DFT (PBEsol) run on K4HClBr2 in P2/m, no. 10, (001) biaxial strain, ε = +2.25% finished: energy relative to the unstrained structure = 2.264 meV per atom, average in-plane stress (tensile positive) = 0.505 GPa
hybrid DFT (HSE06) run on SrRhSn in P4/nmm, no. 129 finished: formation enthalpy = -0.7 eV/atom
rSCAN run on InGa5P5As in P3m1, no. 156 (remark: doubtful: it includes the strain energy of another functional's geometry) finished: formation enthalpy = -0.5 eV/atom
hybrid DFT (HSE06) run on Ti4RuAlC2 in P-6m2, no. 187, lattice fixed to that of Zr4RuAlC2 finished: computed bandgap = 0.0 eV
SevenNet-l3i5 (machine-learned potential) run on PbBiO2F in P21/m, no. 11, -0.75% strain applied along the [001] axis finished: energy relative to the unstrained structure = 0.131 meV per atom, uniaxial stress σ (positive in tension) = -0.299 GPa
SCAN run on K3Bi3TeS2Se3 in Cm, no. 8 (remark: doubtful: it includes the strain energy of another functional's geometry) finished: mixing enthalpy with respect to R3m KBiSSe and R3m KBiTeSe = 16.97 meV per atom
rev-vdW-DF2 run on AlPSiSe in P3m1 finished: reciprocal of the direction-averaged inverse hole effective mass = 0.379 m_0, Voigt–Reuss–Hill shear modulus = 21.03 GPa, VRH Young's modulus = 52.39 GPa, C11 = 125.5 GPa, C12 = 27.60 GPa
DFT (LDA) run on KLiRbIrH6 in F-43m, no. 216 finished: formation enthalpy = -0.4 eV/atom
DFT (LDA) run on BaCaZnBi2 in Cmc21, no. 36 (remark: doubtful: the gap is so narrow that the bands may be crossed or inverted) finished: computed E_g (direct) = 0.209 eV
DFT (PBEsol) run on AcCuTeO6 in P312, no. 149 finished: Voigt–Reuss–Hill shear modulus = 49.34 GPa, VRH Young's modulus = 131.2 GPa, C11 = 212.0 GPa, C12 = 107.4 GPa, C13 = 88.96 GPa, C33 = 173.6 GPa
DFT (r2SCAN) run on hexagonal LiO in P63/mmc, no. 194, (11-20) biaxial strain, ε = +2% finished: average volume per atom = 8 A^3/atom; vs measured: unstrained LiO (P63/mmc): volume = 8.47 Å³/atom (diffraction)
hybrid DFT (HSE06) run on CuSbF6 in R-3, no. 148 finished: computed bandgap = 0.0 eV